Calculated properties

Formula	Symmetry	Method	Result	measured
K2TlGdI6	C2	hybrid DFT (HSE06)	calculated minimum vertical gap between the valence and conduction bands 3.99 eV; calculated E_gap with SO coupling 3.56 eV	-
MoP3O9	Cc	hybrid DFT (HSE06)	calculated minimum vertical gap between the valence and conduction bands 4.13 eV	-
SrNiPuO6	C2/c	r2SCAN+U	calculated minimum vertical gap between the valence and conduction bands 1.09 eV; calculated E_gap with SO coupling 0.93 eV	-
Cu2MgS2	P-3m1	hybrid DFT (HSE06)	calculated minimum vertical gap between the valence and conduction bands 2.25 eV; calculated E_gap with SO coupling 2.13 eV	-
Pb2Cu2Br7	C2/m	hybrid DFT (HSE06)	calculated minimum vertical gap between the valence and conduction bands 1.25 eV; calculated E_gap with SO coupling 1.17 eV	-
TlLaTiO4	P4/nmm	r2SCAN+rVV10	calculated minimum vertical gap between the valence and conduction bands 2.95 eV; calculated E_gap with SO coupling 2.66 eV	-
KSrCuBr4	P21/m	hybrid DFT (HSE06)	calculated minimum vertical gap between the valence and conduction bands 4.02 eV; calculated E_gap with SO coupling 3.95 eV	-
LaGdZr2O7	Imma	hybrid DFT (HSE06)	calculated minimum vertical gap between the valence and conduction bands 5.13 eV	-
HgZnS2	Pmn21	GW (G₀W₀@r2SCAN)	calculated minimum vertical gap between the valence and conduction bands 1.53 eV; Z_VBM 0.75; Z(CBM) 0.79; calculated E_gap with SO coupling 1.52 eV; calculated smallest same-k valence-to-conduction gap with SOC 1.52 eV	-
Na2CeCuCl8	P-1	hybrid DFT (HSE06)	calculated minimum vertical gap between the valence and conduction bands 2.39 eV	-
K2Zn(NH2)4	P21/c	hybrid DFT (HSE06)	calculated minimum vertical gap between the valence and conduction bands 3.73 eV; calculated E_gap with SO coupling 3.73 eV	-
Rb2PbCuF6	I4/m	DFT (r2SCAN)	calculated minimum vertical gap between the valence and conduction bands 1.18 eV; calculated E_gap with SO coupling 1.15 eV	-
K3Ti2Cl9	Cmc21	hybrid DFT (HSE06)	calculated minimum vertical gap between the valence and conduction bands 2.51 eV	-
Cs2AgVSe4	Fddd	hybrid DFT (HSE06)	calculated minimum vertical gap between the valence and conduction bands 2.23 eV; calculated E_gap with SO coupling 2.00 eV	-
GeS	Cmcm	hybrid DFT (HSE06)	calculated minimum vertical gap between the valence and conduction bands 1.46 eV; calculated E_gap with SO coupling 0.82 eV	GeS (Pnma): smallest direct gap = 1.59 eV (single crystal, 295 K, photoreflectance); GeS (orthorhombic, Pnma): band gap = 1.8 eV
CrTi6O12	P-1	r2SCAN+U	calculated minimum vertical gap between the valence and conduction bands 0.58 eV	-
Rb2LiGdBr6	Fm-3m	hybrid DFT (HSE06)	calculated minimum vertical gap between the valence and conduction bands 5.09 eV	-
K2Pu3O8(TeO3)2	P-1	hybrid DFT (HSE06)	calculated minimum vertical gap between the valence and conduction bands 2.71 eV	-
Na2MnSc2S6	C2/m	hybrid DFT (HSE06)	calculated minimum vertical gap between the valence and conduction bands 1.29 eV	-
Li3LuBr6	C2	r2SCAN+rVV10	calculated minimum vertical gap between the valence and conduction bands 4.99 eV	-
K5AtCl4	R-3m	hybrid DFT (HSE06)	calculated minimum vertical gap between the valence and conduction bands 3.86 eV; calculated E_gap with SO coupling 2.92 eV; calculated smallest same-k valence-to-conduction gap with SOC 2.92 eV	-
K2H7P3O9	P-1	hybrid DFT (HSE06)	calculated minimum vertical gap between the valence and conduction bands 8.34 eV; calculated E_gap with SO coupling 8.34 eV	-
WSiO5	C2/c	GW (G₀W₀@r2SCAN)	calculated minimum vertical gap between the valence and conduction bands 4.28 eV; Z_VBM 0.73; Z(CBM) 0.78; calculated E_gap with SO coupling 4.22 eV; calculated smallest same-k valence-to-conduction gap with SOC 4.22 eV	-
MgMn3Te4	P-4m2	hybrid DFT (HSE06)	calculated minimum vertical gap between the valence and conduction bands 2.97 eV; calculated E_gap with SO coupling 2.82 eV	-
C10H15N5O2	P-1	hybrid DFT (HSE06)	calculated minimum vertical gap between the valence and conduction bands 3.99 eV; calculated E_gap with SO coupling 3.95 eV	-
CeAsO4	I41/amd	hybrid DFT (HSE06)	calculated minimum vertical gap between the valence and conduction bands 3.57 eV	-
Tl2SrPuSe4	P2/m	r2SCAN+rVV10	calculated minimum vertical gap between the valence and conduction bands 0.31 eV; calculated E_gap with SO coupling 0.19 eV	-
AcPaSi2O8	I-4m2	DFT (r2SCAN)	calculated minimum vertical gap between the valence and conduction bands 2.97 eV; calculated E_gap with SO coupling 2.62 eV	-
NaCuCl3	P-1	hybrid DFT (HSE06)	calculated minimum vertical gap between the valence and conduction bands 2.93 eV	-
C6H11NO3	P21	r2SCAN+rVV10	calculated minimum vertical gap between the valence and conduction bands 5.71 eV	-
AgBiTeO6	P-31c	hybrid DFT (HSE06)	calculated minimum vertical gap between the valence and conduction bands 0.57 eV; calculated E_gap with SO coupling 0.56 eV; calculated smallest same-k valence-to-conduction gap with SOC 0.58 eV	-
SrAgNiF6	P21/c	hybrid DFT (HSE06)	calculated minimum vertical gap between the valence and conduction bands 1.76 eV	-